Simulation summary

formula, space group, case, method, remark, calculated energy gap [eV], measured
Pd3AgCu2, P-3m1, +1.2% shear strain between [11-20] and [0001], HSE06, -, 0.00, -
cubic Si3N4, -, +3% biaxial strain in the (111) plane, HSE06, -, 3.98, "unstrained Si3N4 (cubic spinel, Fd-3m): band gap 4.8 eV (powder, soft X-ray absorption and emission spectroscopy)"
GdY3Ir6Ga2, R3m, -, HSE06, -, 0.00, -
TiSiC2, "P-4m2, #115", at 1.5 GPa, r2SCANh, -, 1.50, -
CrSiTe3, "R-3, #148", +1.6% uniaxial strain along [1-100], HISS, -, 0.95, "unstrained CrSiTe3 (layered rhombohedral R-3): band gap 0.4 eV (single crystal, 300 K, UV-visible absorption)"
ordered Mg0.2Zn0.8O, "I-4m2, #119", -, N12-SX, -, 2.94, "Mg0.2Zn0.8O (alloy, wurtzite, P63mc): optical gap 3.75 eV (film, 300 K, nominal composition, Mg fraction 0.1725 by EDX, Tauc plot of absorption)"
chalcopyrite CdSnAs2, -, +2% uniaxial strain along [110], HISS, -, 0.56, unstrained CdSnAs2 (I-42d): band gap 0.26 eV
V2GaC, "P63/mmc, #194", +2.4% uniaxial strain along [11-20], HSE06, -, 0.00, -
diamond (C), -, -1% uniaxial strain along [110], v2-sregTM, -, 4.06, "unstrained C (diamond, Fd-3m): band gap 5.48 eV (CVD)"
half-Heusler TiPtGe, -, at 3 GPa, HSE06, -, 1.68, -
ScZn3, "P63/mmc, #194", -, AM05, -, 0.00, -
InAl2N3, "Imm2, #44", -, PBEsol, -, 1.72, -
Hf3TiSe5Te3, "P3m1, #156", at 8 GPa, HISS, -, 0.00, -
Si3GeSn2, "I-4m2, #119", +1% biaxial strain in the (001) plane, HSE06, -, 0.73, -
Ga4TeSeS2, R3m, -, HSE06+D3(BJ), -, 1.18, -
FeIr3Al2, "P-3m1, #164", -, HISS, -, 0.00, -
Ga3P2Sb, "Cm, #8", -, HSE06, -, 0.65, "Ga3P2Sb (alloy, F-43m): band gap 1.65 eV (film)"
Zr4AlC2As, "P-6m2, #187", on the lattice of Zr4SnC2As, HSE06, -, 0.00, -
Rb5CuO2Te, "P4/mmm, #123", -, PBEsol, -, 0.82, -
Nb3Ta2Mo2, R-3m, -, r2SCAN+SOC, -, 0.00, -
Ga5N3As2, R3m, at 2.5 GPa, r2SCAN, -, 0.00, -
tetragonal PbTiO3, -, -1% biaxial strain in the (110) plane, GW (G0W0@HSE06), -, 3.86, -
Cd3In2GaSb3S3, "Cm, #8", -, LC-ωPBE, -, 4.70, -
ScZrNiZn, P4mm, -, HSE06, -, 0.00, -
In4AlGaP2As4, Cm, -0.75% biaxial strain in the (001) plane, HSE06, -, 1.01, -
KSmSe2, R-3m, at 0.5 GPa, HSE06, -, 0.00, -
CaAgI2Br, "C2, #5", -, PBEsol, -, 2.35, -
Mg3ZnS2Se2, "C2, #5", -, PBEsol+D3(BJ), -, 2.46, -
MgHg3S2Se2, R3m, on the lattice of MgCd3S2Se2, r2SCAN+rVV10, -, 0.00, -
CaAg2TiS4, "I-4, #82", -, PBEsol, -, 1.24, -
In3Al2P4Sb, "R3m, #160", +1.5% biaxial strain in the (0001) plane, mBEEF, doubtful: the gap is so narrow that the bands may be crossed or inverted, 0.07, -
antiperovskite Ca3AuN, -, +2.4% uniaxial strain along [001], r2SCAN+SOC, -, 0.00, -